{"compound": "MnIrCoPb", "space_group": "F-43m, No. 216", "system": "at the lattice parameters of MnIrCoGe", "method": "PBEsol", "magnetic moment [μ_B/atom]": 1.3}
{"compound": "CuAu6Al", "space_group": "P4/mmm, No. 123", "method": "r2SCAN", "electronic DOS in a window of about ±0.4 eV centered on the Fermi energy [states/eV per atom]": 0.312}
{"compound": "RhMn3Ag2", "space_group": "Amm2", "method": "PBEsol", "remark": "not the ground state", "magnetic moment [μ_B/atom]": 2.0}
{"compound": "NpF4", "space_group": "I4_1/amd, No. 141", "method": "PBEsol", "magnetic moment [μ_B/atom]": 0.6}
{"compound": "ZnSnSSe", "space_group": "P6_3mc, No. 186", "system": "ε_biax = +1% in the (0001) plane", "method": "MS-PBEl", "electron effective mass [m_e]": 0.45}
{"compound": "K5BiO5", "space_group": "C2/m, No. 12", "method": "HSE06", "computed lowest direct bandgap [eV]": 2.350}
{"compound": "FeGa4Al", "space_group": "I4/mcm", "system": "+2% uniaxial strain along [110]", "method": "PBEsol", "electronic DOS in a window of about ±0.4 eV centered on the Fermi energy [states/eV per atom]": 0.601, "spin polarization near the Fermi level [%]": -15.71, "maximum spin magnetic moment on a single atom [μB]": 0.485, "E_strained − E_unstrained [meV/atom]": 2.113, "uniaxial tensile stress (negative in compression) [GPa]": 2.302}
{"compound": "Hg2Tl4SeTe", "space_group": "P2/m, No. 10", "method": "PBEsol+D3", "remark": "doubtful: it includes the strain energy of another functional's geometry", "ΔEf [eV/atom]": -0.2}
{"compound": "K2LaYO4", "space_group": "P2/m, No. 10", "method": "SevenNet-0+D3(BJ) (machine-learned potential)", "mean atomic volume [A^3/atom]": 17}
{"compound": "MnPtNi2", "space_group": "P4/mmm, No. 123", "method": "PBEsol", "mean atomic volume [A^3/atom]": 12}
{"compound": "Hf2Rh2GaAl", "space_group": "P-6m2, No. 187", "method": "r2SCAN", "ΔEf [eV/atom]": -0.8}
{"compound": "C6H12O6Re2S2", "space_group": "P-1, No. 2", "system": "at a pressure of 2 GPa", "method": "vdW-DF-cx", "computed lowest direct bandgap [eV]": 1.998}
{"compound": "Tl2RhF6", "space_group": "Fm-3m, No. 225", "system": "-3% uniaxial deformation along [110]", "method": "PET-OMat-S (machine-learned potential)", "mean atomic volume [A^3/atom]": 18}
{"compound": "BaLa2Ir", "space_group": "R-3m", "system": "+0.5% biaxial strain in the (0001) plane", "method": "TM", "mean atomic volume [A^3/atom]": 40}
{"compound": "KZn2F5", "space_group": "Immm", "method": "r2SCAN", "computed lowest direct bandgap [eV]": 5.203}
{"compound": "Pb2CdBr6", "space_group": "P-31m, No. 162", "method": "rev-vdW-DF2", "computed band-gap energy [eV]": 2.7}
{"compound": "HgTa2O6", "space_group": "P4_2/mnm, No. 136", "system": "+3% biaxial strain parallel to (001), zero out-of-plane strain", "method": "HSE06", "mean nearest-neighbor separation [angstrom]": 2.047, "d_min(Ta–first shell) [angstrom]": 2.001, "longest Ta–X distance (X = first-shell neighbor) [angstrom]": 2.029}
{"compound": "4H-ZnS", "system": "initial structure: P63mc", "method": "PET-OMat-S (machine-learned potential)", "mean atomic volume [A^3/atom]": 20, "experimental value": "volume 19.81 Å³/atom (4-layer polytype, diffraction)"}
{"compound": "AuPd5", "space_group": "C2/m, No. 12", "system": "at a pressure of 16 GPa", "method": "PBEsol", "unit-cell edge length a [angstrom]": 8.976, "cell length b [angstrom]": 2.703, "unit-cell edge length c [angstrom]": 7.640, "ρ_calc [g/cm³]": 14.44, "mean nearest-neighbor separation [angstrom]": 2.680, "average Pd-site bond length (12 nearest neighbors) [angstrom]": 2.701}
{"compound": "LaSn2BiO6", "space_group": "R-3", "system": "+1.5% uniaxial strain along [11-20]", "method": "HSE06@PBE", "remark": "doubtful: the k-points may have missed a band edge, or a crossing of bands", "computed band-gap energy [eV]": 2.2}
{"compound": "C5FeS5", "space_group": "C2/c", "method": "rVV10", "electron effective mass [m_e]": 2.92}
{"compound": "YGaF6", "space_group": "Fm-3m, No. 225", "method": "LDA", "bulk modulus K [GPa]": 106}
{"compound": "RbCrTeO6", "space_group": "P312", "system": "at 10 GPa", "method": "HSE06", "computed band-gap energy [eV]": 2.6}
{"compound": "C4H10F4GeS2", "space_group": "P2_1/c, No. 14", "system": "at a pressure of 4.5 GPa", "method": "r2SCAN+D3(BJ)", "softest optical mode frequency at q = 0 (negative if unstable) [cm^-1]": 25.11}
{"compound": "NaHf2N3", "space_group": "P-3m1", "method": "BEEF-vdW", "bulk modulus K [GPa]": 140}
{"compound": "Mo2CrTiN4", "space_group": "P-3m1, No. 164", "method": "MACE-MPA-0 (machine-learned potential)", "bulk modulus K [GPa]": 386}
{"compound": "fcc Ag", "system": "ε_biax = +0.75% in the (111) plane", "method": "LDA", "remark": "doubtful: the k-mesh, or the interpolation on it, may be too coarse", "E_strained − E_unstrained [meV/atom]": 1.247, "half-trace of the in-plane stress tensor (compression negative) [GPa]": 1.630}
{"compound": "Li2AlGaSe4", "space_group": "I-4, No. 82", "method": "HSE06", "mean atomic volume [A^3/atom]": 23}
{"compound": "Fe4PtPd", "space_group": "F-43m, No. 216", "system": "up-up-down-down magnetic structure", "method": "PBEsol", "remark": "doubtful", "electronic DOS in a window of about ±0.2 eV centered on the Fermi energy [states/eV per atom]": 1.213}
{"compound": "Mn2Co4AlGe", "space_group": "P4/mmm", "system": "-1.5% uniaxial strain along [001]", "method": "PBEsol", "electronic DOS in a window of about ±0.2 eV centered on the Fermi energy [states/eV per atom]": 0.401, "spin polarization near the Fermi level [%]": 94.84, "maximum spin magnetic moment on a single atom [μB]": 2.718, "E_strained − E_unstrained [meV/atom]": 1.430, "uniaxial tensile stress (negative in compression) [GPa]": -2.514}
{"compound": "Sr2ZrTiO6", "space_group": "P2_1/c, No. 14", "method": "SevenNet-0 (machine-learned potential)", "bulk modulus K [GPa]": 158}
{"compound": "MnGa2S4", "space_group": "P-3m1, No. 164", "method": "PBEsol+DMFT", "remark": "not the ground state", "computed band-gap energy [eV]": 1.1, "experimental value": "MnGa2S4 (I-4): band gap 3.47 eV (single crystal, in the basal plane, spectroscopic ellipsometry)"}